Computed values

## S5 Se1 Ti1 Zr2 (Cm), -0.75% equibiaxial strain in (001)
HSE06+D3(BJ) results
calculated direct gap E_g,dir: 1.303 eV
median photon energy of the optical transitions: 4.105 eV

## Cs4RbCuSb2 (R-3m), +2% uniaxial strain along [1-100], other dimensions held
B3LYP results
calculated direct gap E_g,dir: 1.809 eV

## copper(I) tetracyanoborate (CuBC4N4) (P-43m)
RS-DDH results
calculated direct gap E_g,dir: 6.231 eV

## C7H3ClN2O2 (P-1), at a pressure of 3 GPa
evGW0@r2SCAN results
calculated direct gap E_g,dir: 5.598 eV

## ilmenite-type MgGeO3 (R-3), -0.5% uniaxial strain along [0001]
DD-r2SCANH results
calculated direct gap E_g,dir: 7.635 eV
measured: unstrained MgGeO3 (Pbca): optical gap 5.68 eV (polycrystal, 295 K, diffuse reflectance)

## barium aluminum titanium oxide (BaAl2TiO6) (R-3), constrained to the BaAl2HfO6 lattice
vdW-DF2 results
calculated direct gap E_g,dir: 2.812 eV

## C6H6BrN (P21/m)
r2SCAN+D4 results
calculated direct gap E_g,dir: 4.026 eV

## K2TeAt6 (I4/m)
WC results
calculated direct gap E_g,dir: 1.326 eV

## S1 Se9 Zr5 (P3m1), at a pressure of 1.5 GPa
HSE06+D3 results
calculated direct gap E_g,dir: 1.598 eV

## C2H6N10S2 (P-1), at 4.5 GPa
DD-PBE0 results
calculated direct gap E_g,dir: 3.658 eV

## Mg1 Pb5 Se1 Te5 (P3m1)
vdW-DF2 results
calculated direct gap E_g,dir: 0.848 eV

## ZnO (P3m1), +1.2% uniaxial strain along [11-20]
hybrid DFT (HSE06) results
calculated direct gap E_g,dir: 2.392 eV
median photon energy of the optical transitions: 10.11 eV
measured: unstrained ZnO (P63mc): band gap 3.4 eV (298 K)

## C6H2F4O2 (P21/c), at 2 GPa
DD-RSH-CAM results
calculated direct gap E_g,dir: 6.527 eV

## lithium cadmium gallium sulfide (LiCd2GaS4) (I-4), +3% equibiaxial strain in (001)
hybrid DFT (HSE06) results
calculated direct gap E_g,dir: 2.793 eV
m_h* (harmonic average over directions): 0.566 mₑ
elastic strain energy: 7.482 meV per atom
mean in-plane stress (negative in compression): 1.743 GPa

## Pb2Cd2SSe3 (Cm), at 1.5 GPa
BEEF-vdW results
calculated direct gap E_g,dir: 0.928 eV

## chalcopyrite silver aluminum selenide
hybrid DFT (HSE06) results
calculated direct gap E_g,dir: 2.259 eV
m_h* (harmonic average over directions): 0.470 mₑ
measured: band gap 2.55 eV (chalcopyrite)

## Al4 As4 Se1 Zn1 (R3m)
DFT (r2SCAN) results
calculated direct gap E_g,dir: 2.142 eV

## In3Ga3Al4P6As4 (Cm), on the lattice of In3Ga3Al4P6Sb4
hybrid DFT (HSE06) results
calculated direct gap E_g,dir: 1.145 eV

## Bi4 Cs4 Hg1 Rb4 Zn1 (C2/m), at a pressure of 0.5 GPa
WC results
calculated direct gap E_g,dir: 0.461 eV

## alpha-boron
TPSS results
calculated direct gap E_g,dir: 1.947 eV
measured: B (amorphous): smallest direct gap 1.38 eV (film, from spectral dependence of imaginary permittivity, optical constants)

## Sb1 Se2 (C2/m), +1% equibiaxial strain in (001)
DFT (LDA) results
calculated direct gap E_g,dir: 0.777 eV

## C7 Si4 Ti3 (R3m), at a pressure of 3 GPa
hybrid DFT (HSE06) results
calculated direct gap E_g,dir: 1.967 eV
median photon energy of the optical transitions: 5.029 eV

## cesium sodium bromide (CsNaBr2) (P4/nmm), +1.5% equibiaxial strain in (001)
N12-SX results
calculated direct gap E_g,dir: 5.153 eV

## tungsten molybdenum sulfide (WMoS4) (Cm)
TASK results
calculated direct gap E_g,dir: 1.917 eV
measured: WMoS4 (alloy, P63/mmc): smallest direct gap 1.85 eV (photoluminescence)

## Ba1 Ca2 F1 Ga1 O4 (I4/mcm), -1% equibiaxial strain in (001)
hybrid DFT (HSE06) results
calculated direct gap E_g,dir: 6.121 eV
elastic strain energy: 2.117 meV per atom
mean in-plane stress (negative in compression): -2.216 GPa

## LaCuSeSO8 (P3m1)
GW (G0W0 from r2SCAN) results
calculated direct gap E_g,dir: 2.387 eV

## TlI-type tin monosulfide
rVV10 results
calculated direct gap E_g,dir: 0.695 eV
measured: SnS (orthorhombic alpha, Pnma): smallest direct gap 1.5 eV

## As1 Rh1 S1 (Pmn21)
vdW-DF-C09 results
remark: doubtful: the gap is so narrow that the bands may be crossed or inverted
calculated direct gap E_g,dir: 1.033 eV

## C2H8CdI2N4Se2 (P21/c)
PBEsol+D3(BJ) results
calculated direct gap E_g,dir: 2.942 eV

## Ga2O3 (Pbca)
DFT (r2SCAN) results
calculated direct gap E_g,dir: 3.427 eV
measured: Ga2O3 (β, C2/m): smallest direct gap 4.9 eV (ARPES)

## Au2 Hg1 Se4 Si1 (I-42m)
r2SCAN0 results
calculated direct gap E_g,dir: 0.884 eV

## SrGeH6 (Fm-3m)
hybrid DFT (HSE06) results
calculated direct gap E_g,dir: 2.909 eV
Voigt–Reuss–Hill shear modulus: 12.95 GPa
polycrystalline Young's modulus (Hill): 33.62 GPa
elastic modulus C11: 71.17 GPa
elastic modulus C12: 5.99 GPa
elastic modulus C44: 6.19 GPa